Computed values

At the MS2 level, a (11-20) slab of GaAl$_{2}$P$_{3}$ (gallium aluminum phosphide) (space group P3m1) (d$_{slab}$ = 5.8 Å) shows a VBM depth below vacuum of 5.79 eV. According to LDA, Mo substituting for Ti in TiS (space group P63/mmc) (1 in 18) has a DOS near E$_{F}$ (about ±0.4 eV) of 0.558 states/eV per atom. Experimentally, Al0.5In0.5N (alloy, wurtzite, P63mc) has an optical gap of 2.56 eV (film, sputtered on sapphire, degenerate n-type 10^20-10^21 cm-3, Burstein-Moss shifted). According to PW91, ordered Al$_{0.5}$In$_{0.5}$N (space group P4/mmm) has a calculated band gap of 1.13 eV. According to PET-OMAD-S (machine-learned potential), NbSiC2 (space group P63mc) has a lowest q = 0 optical phonon frequency ν$_{opt}$ (minus sign if imaginary) of 66.80 cm^-1. At the PBE+D3(BJ) level, a bismuth dopant on a tellurium site in MoReS$_{3}$Te (space group P3m1) (site fraction 1/4) shows a DOS near E$_{F}$ (about ±0.4 eV) of 0.295 states/eV per atom. At the PET-OMAD-S+D3(BJ) (machine-learned potential) level, ordered InSe$_{0.5}$S$_{0.5}$ (space group P3m1) shows a volume per atom of 25.9 Å³/atom. According to PBE, an indium dopant on a tin site (site 1 of 2) in BeCdSn$_{2}$P$_{4}$ (beryllium cadmium tin phosphide) (space group I-4) (site fraction 1/8) has an energy of substitution of 0.35 eV. According to r²SCAN+rVV10, a neutral Ru vacancy in ReRuB4 (space group P-6m2) (24-atom cell, from the pure elements) (remark: doubtful: it includes the strain energy of another functional's geometry) has a ΔE$_{f}$ of 4.19 eV. At the PBE level, a magnesium dopant on an indium site in AsGaInSb (space group R3m) (site fraction 1/7) (remark: doubtful) shows an energy of substitution of -0.16 eV. At the MACE-MPA-0 (machine-learned potential) level, the Co-Ag-Pd compound Co$_{4}$Ag$_{3}$Pd (space group R-3m) shows a B$_{0}$ of 145 GPa. At the PBEsol level, a (0001) slab of β-N$_{4}$Si$_{3}$ (d$_{slab}$ = 5.8 Å) shows a VBM depth below vacuum of 6.23 eV. According to PBE, a nitrogen dopant on an oxygen site (site 2 of 6) in ordered Sn$_{0.5}$Si$_{0.5}$O$_{2}$ (space group P2) (8.33% N substitution) has a total spin magnetic moment of the cell of 1 μB. According to PBE, the neutral germanium vacancy (next to 4 Ge) in Ge$_{2}$PbSi (space group P3m1) (vs. pure elements, 32 atoms/cell) (remark: doubtful: it includes the strain energy of another functional's geometry) has a ΔE$_{f}$ of 1.28 eV. At the PBE level, a (1 0 0) slab of Ru-Cu-Al compound RuCuAl$_{4}$ (space group P4/nmm) (d$_{slab}$ = 4.1 Å) shows an average nearest-neighbor distance of 2.441 Å, a film thickness t from the outermost nuclear positions of 2.184 Å and a smallest interatomic separation of 2.393 Å. As measured, NiAl (Pm-3m) has a volume of 11.96 Å³/atom (diffraction). At the EAM (force field) level, NiAl (space group R-3m) shows a volume per atom of 12.2 Å³/atom. According to PBEsol, a (1 0 0) slab of Ag$_{2}$KSbTe$_{4}$ (space group I-42m) (d$_{slab}$ = 14.6 Å) has a surface energy γ of 0.08 J/m^2. At the PBEsol level, the neutral aluminum vacancy in Al$_{2}$B$_{2}$O$_{7}$Sr (space group R32) (vs. pure elements, 36 atoms/cell) shows a ΔE$_{f}$ of 12.90 eV. According to r²SCAN+rVV10, Ge$_{3}$Si$_{2}$Sn (space group P3m1) has a DOS near E$_{F}$ (about ±0.4 eV) of 0.064 states/eV per atom. At the PET-MAD-S 1.6 (machine-learned potential) level, W$_{2}$MoGe$_{6}$ (tungsten molybdenum germanide) (space group C222) shows a formation energy of 0.08 eV atom⁻¹. According to r²SCAN, the Ti-Mo compound TiMo (space group Cmmm) (remark: doubtful: it includes the strain energy of another functional's geometry) has a formation energy of -0.07 eV atom⁻¹. According to PBE, ordered MnS$_{0.5}$Se$_{0.5}$ (space group R-3m) has a maximum spin magnetic moment on a single atom of 4.400 μB. In experiments on undoped O2Si (P42/mnm), the optical gap is 8.75 eV (single crystal, 290 K, optical absorption threshold). According to B3LYP, a silver dopant on a silicon site in stishovite (O$_{2}$Si) (site fraction 1/8) has a calculated widest band gap in the vicinity of the Fermi level of 4.385 eV and a calculated energy separation between the highest filled and lowest empty states of 0.000 eV. According to MACE-MPA-0 (machine-learned potential), Sn2Ge3CSi4 (space group Cm) (remark: doubtful: the cell and its end members may not have kept one structure) has a mixing energy relative to SnGe$_{2}$Si$_{2}$ and SnC$_{2}$Si$_{2}$ in the Cm structure of 105.8 meV atom⁻¹. According to PET-MAD-S 1.6 (machine-learned potential), LiAg$_{3}$Pd$_{2}$H$_{4}$ (lithium silver palladium hydride) (space group Amm2) has a polycrystalline shear modulus in the Voigt-Reuss-Hill approximation of 15.55 GPa, an aggregate Young's modulus Y (VRH) of 43.59 GPa, a maximum zone-centre vibrational frequency of the computational cell of 1624 cm^-1, a Poisson's ratio (Hill) of 0.401, a polycrystalline longitudinal elastic wave velocity v$_{l}$ of 3.403 km s⁻¹ and an isotropic aggregate V$_{S}$ of 1.383 km s⁻¹. At the r²SCAN+D3(BJ) level, I$_{2}$LaO$_{2}$Y (space group Imma) shows a volume per atom of 25.2 Å³/atom. According to HSE06@PBE, a (0 0 1) slab of monoclinic AlGaO$_{3}$ (d$_{slab}$ = 22.2 Å) has an electron affinity (EA) of 4.26 eV. According to PBEsol, a nickel dopant on a lithium site in LiNaNbO$_{6}$Ta (space group R3) (site fraction 1/4) has a total spin magnetic moment of the cell of 1.001 μB and a maximum spin magnetic moment on a single atom of 1.060 μB. According to PBEsol, a copper dopant on a zinc site (site 2 of 3) in ordered Cd$_{0.4}$Zn$_{0.6}$S (space group Cm) (site fraction 1/9) has a calculated widest band gap in the vicinity of the Fermi level of 1.160 eV and a calculated energy separation between the highest filled and lowest empty states of 0.000 eV. At the r²SCAN level, a nickel dopant on a cobalt site (site 1 of 2) in Co$_{2}$Si (cobalt silicide) (space group Pnma) (site fraction 1/16) shows an energy of substitution of -0.35 eV. According to PBEsol, the neutral selenium vacancy (next to 4 In and 2 Sb) in a sheet of InSbSe$_{3}$ (supercell size: 20 atoms) has a workfunction of 4.94 eV. In the lab, In0.25Ga0.75N (alloy, wurtzite, P63mc) shows a band gap of 2.71 eV (film, spectroscopic ellipsometry). At the HSE06@PBE level, ordered In$_{0.25}$Ga$_{0.75}$N (space group Cm) shows a calculated band gap of 2.17 eV. At the PBE+D3(BJ) level, Nb$_{4}$SiTe$_{4}$ (space group Pbam) shows an a-axis length of 10.23 Å, a length of lattice vector b of 17.79 Å, a unit-cell parameter c of 4.807 Å, a density of 6.913 g/cm3, an average nearest-neighbor distance of 2.673 Å and an average layer-to-layer distance of 8.893 Å.